[DFT-r2SCAN] In4B2AsP5 (Cm) (remark: doubtful: it includes the strain energy of another functional's geometry): formation energy = -0.18 eV per atom
[MACE-MPA-0 (machine-learned potential)] Ge5Sn (P3m1): formation energy = 0.03 eV per atom
[PET-MAD-S 1.6 (machine-learned potential)] lithium thiogallate (P3m1): formation energy = -1.09 eV per atom
[PBE+D3(BJ)] ZrSeTe (R3m), two-dimensional crystal, 1L: formation energy = -0.88 eV per atom
[MACE-MPA-0 (machine-learned potential)] Pt4S3Se4Te (Pm) (remark: doubtful: it includes the strain energy of another functional's geometry): formation energy = -0.31 eV per atom
[DFT-PBE] V2LiNaO6 (C2/c): formation energy = -2.34 eV per atom
[MACE-MPA-0 (machine-learned potential)] AlNi2Hf2 (P4/mbm): formation energy = -0.58 eV per atom
[DFT (LDA)] ZnMnTe2 (Pnnm): formation energy = 0.03 eV per atom
[DFT-PBEsol] KRbMn2F6 (Fm-3m) (remark: not the ground state): formation energy = -2.46 eV per atom
[DFT-r2SCAN] Cs2SiCl2F4 (I4/mmm): formation energy = -2.88 eV per atom
[DFT-PBEsol] CrB-type calcium monosilicide (Cmcm): formation energy = -0.59 eV per atom; vs lab value: formation enthalpy = -99.2 kJ/mol (give or take 0.023, at 298 K, from vapour pressures by Knudsen effusion)
[PET-OMat-S (machine-learned potential)] AgAu (R-3m): formation energy = -0.05 eV per atom; vs lab value: Ag0.5Au0.5 (alloy, Fm-3m): formation enthalpy = -0.95 kcal/mol (solid solution)
[DFT-PBEsol] CsRbLiInCl6 (F-43m): formation energy = -1.70 eV per atom
[SevenNet-l3i5 (machine-learned potential)] Sn2ZrGeO8 (Pm): formation energy = -2.01 eV per atom
[DFT-r2SCAN] γ-TiAl (P4/mmm): formation energy = -0.45 eV per atom; vs lab value: formation enthalpy = -72.7 kJ/mol
[rVV10] PdBi (P63/mmc) (remark: doubtful: it includes the strain energy of another functional's geometry): formation energy = -0.22 eV per atom
[PET-MAD-S 1.6 (machine-learned potential)] W2MoC3 (R32): formation energy = -0.21 eV per atom
[RPBE+D3] Li2CO3 (C2/m) (remark: doubtful: it includes the strain energy of another functional's geometry): formation energy = -1.80 eV per atom; vs lab value: Li2CO3 (C2/c): formation enthalpy = -1200 kJ/mol (thermochemical compilation)
[MACE-MPA-0+D3(BJ) (machine-learned potential)] InAl5As6 (Cm): formation energy = -0.38 eV per atom
[PET-OMat-S (machine-learned potential)] GeBi2Te4 (R-3m), two-dimensional crystal, 1L (remark: doubtful: it includes the strain energy of another functional's geometry): formation energy = -0.18 eV per atom
[PET-OMAD-S+D3(BJ) (machine-learned potential)] Ga9In2AlSe12 (P31m): formation energy = -0.50 eV per atom
[PBE+rVV10L] chromium monosilicide (P213) (remark: doubtful: it includes the strain energy of another functional's geometry): formation energy = -0.30 eV per atom; vs lab value: formation enthalpy = -53.6 kJ/mol
[DFT (LDA)] Pt2GeSi (P21/m) (remark: doubtful: it includes the strain energy of another functional's geometry): formation energy = -0.61 eV per atom
[DFT-PBE] In4AlGaAs6 (Cm) (remark: doubtful: it includes the strain energy of another functional's geometry): formation energy = -0.30 eV per atom